* Ga₃Co₃Mn₃Nb₂Ta in Imm2: DFT-HSE06 volume 12.7 Å³/atom
* Mo₃Nb₅ in P4/mmm: DFT-PBEsol volume 16.6 Å³/atom
* cubic GeTe in Fm-3m: r2SCAN+rVV10 volume 26.2 Å³/atom; vs lab value: volume = 27.16 Å³/atom (diffraction)
* ZnCa₃N₂O in P4/mmm: DFT-HSE06 volume 15.4 Å³/atom
* InGaSSe2 in Cc: DFT-PBEsol volume 25.5 Å³/atom
* RhInTe₂ in R3̄m: optB88-vdW volume 30.4 Å³/atom
* HRhS2 in Pmn21, -1% biaxial strain in the (010) plane: HSE06+D3 volume 15.6 Å³/atom
* MgTiAu2Si2 in P-6m2: r2SCAN+D3(BJ)-ATM volume 16.5 Å³/atom
* CdZr₄Sc in Cmmm: optPBE-vdW volume 22.9 Å³/atom
* MoW₂B₂ in P4/mbm: DFT (LDA) volume 11.2 Å³/atom
* orthorhombic tridymite (SiO₂) in C222₁, -0.8% uniaxial strain along [100]: non-SCC DFTB (tight binding) volume 13.8 Å³/atom; vs lab value: unstrained SiO2 (C2221): volume = 15.08 Å³/atom (diffraction)
* PTeSe in C2/m: DFT-PBEsol volume 23.2 Å³/atom
* ZnAu₂Cd₃ in P4/mmm: PET-OMAD-S (machine-learned potential) volume 18.1 Å³/atom
* FeCuSrB₂ in I4̄m2: HISS (remark: doubtful) volume 15.2 Å³/atom
* NiSiP in F4̄3m: r2SCAN-L volume 13.8 Å³/atom
* BaLaZn2Si2 in P-3m1, -1% biaxial strain in the (0001) plane: DFT-r2SCAN volume 24.3 Å³/atom